| crystal | symmetry | system | theory | remark | result | measured |
|---|---|---|---|---|---|---|
| Y2ScAlN4 | P2/m | - | HSE06 | - | computed widest band gap in the vicinity of the Fermi level 1.320 eV; computed ε(lowest unoccupied) − ε(highest occupied) 1.320 eV | - |
| InSc3O6 | R3 | - | MACE-MPA-0 (machine-learned potential) | - | polycrystalline shear modulus in the Voigt-Reuss-Hill approximation 76.41 GPa; VRH Young's modulus 198.4 GPa; C11 282.0 GPa; C12 132.6 GPa; C13 101.9 GPa; C33 246.0 GPa | - |
| Ag6ZnSn | Pmm2 | neutral silver on the tin site, 32-atom supercell, referenced to the pure elements | SCAN | doubtful: it includes the strain energy of another functional's geometry | E_f -0.19 eV | - |
| Sn3GeO4 | P21 | sheet, 2 layers | rev-vdW-DF2 | doubtful | electron affinity 3.02 eV | - |
| InGaSe2 | P3m1 | sheet, 1 layer | SevenNet-0+D3(BJ) (machine-learned potential) | - | cleavage energy 0.30 J m⁻² | - |
| delafossite PdCoO2 | R-3m | (11-20) surface, 4.3 Å film | PBE | - | work function Φ 4.75 eV | PdCoO2 (R-3m): work function 7.8 eV (single crystal, (0001) face, scanning tunnelling microscopy) |
| ordered MgS0.75Te0.25 | Pm | substitutional antimony on the tellurium site (site 2 of 2), site fraction 1/4 | PBE | doubtful | net spin magnetisation per cell 0.313 μB; largest atomic spin magnetic moment 0.175 μB | - |
| 1T-TiSe2 | - | - | rev-vdW-DF2 | - | volume 21.5 Å³/atom | volume 21.60 Å³/atom (diffraction) |